Simulation summary

crystal	symmetry	measured	method	remark	magnetic moment [μB/atom]
monoclinic InNbF8	P21/c	-	r²SCAN+rVV10	-	0.0
monoclinic Fe3Sb2	C2/m	-	r²SCAN+rVV10	the magnetic order is undecided	1.6
monoclinic NiGe2O5	P21/c	-	r²SCAN+U	-	0.0
Y2O2Te	P63/mmc	-	r²SCAN+rVV10	-	0.0
zinc-blende VN	F-43m	-	r2SCAN meta-GGA	-	0.0
tetragonal SnSe (tin selenide)	I4/m	-	vdW-DF3-opt2	-	0.0
Cu5MnO4	Immm	-	r²SCAN+U	-	0.4
hexagonal LiPtSb	P63/mmc	-	r2SCAN meta-GGA	-	0.0
Tl3HSe2O8	C2/m	-	r2SCAN meta-GGA	-	0.0
monoclinic Ti3CrC	C2/m	-	r2SCAN meta-GGA	-	0.0
MnMoO4	Cmcm	-	r2SCAN meta-GGA	-	0.0
orthorhombic HfTi2O6	Pca21	-	r2SCAN meta-GGA	-	0.0
tetragonal LiCu2NbS4	I-4	-	r2SCAN meta-GGA	-	0.0
BaPdSc2O6	P63/mcm	-	r2SCAN meta-GGA	-	0.0
LaCu5Si	P21/m	-	r2SCAN meta-GGA	-	0.0
tetragonal YCu3O3	P4/nmm	-	r2SCAN meta-GGA	-	0.0
hexagonal TiCr2GeC2	P63/mmc	-	r2SCAN meta-GGA	-	0.7
NiTi2NbN5	Cm	-	HSE06 hybrid DFT	-	0.0
cubic Mo(N3)3	Pm-3m	-	r2SCAN meta-GGA	-	0.0
tetragonal Fe24AsS23	P4mm	-	r2SCAN meta-GGA	-	0.0
orthorhombic TaNiB	Pnma	-	revTPSS	-	0.0
monoclinic Zn3GaN3	Cm	-	r2SCAN meta-GGA	-	0.0
orthorhombic TaAs2 (tantalum diarsenide)	Immm	-	r2SCAN meta-GGA	-	0.0
tetragonal Bi2TiO5	P4mm	-	optB86b-vdW	-	0.0
orthorhombic MgB2C2	Pnnm	-	r²SCANh	-	0.0
orthorhombic BaFe2TeO6	Cmc21	-	r2SCAN meta-GGA	-	0.0
L10 CoPt	P4/mmm	net moment 1.2 μB/atom	r2SCAN meta-GGA	-	1.2
Mn5Pd4Sn3	I4/mmm	-	r2SCAN meta-GGA	the magnetic order is undecided	0.4
SiB3N4	R-3m	-	r2SCAN meta-GGA	-	0.0
baddeleyite-type tantalum oxynitride	-	-	r²SCANh	-	0.0
tetragonal BaTi5GaN2	P4/mmm	-	r2SCAN meta-GGA	the magnetic order is undecided	0.2
tetragonal Mn4CuGa	P4/mmm	-	r2SCAN meta-GGA	-	0.0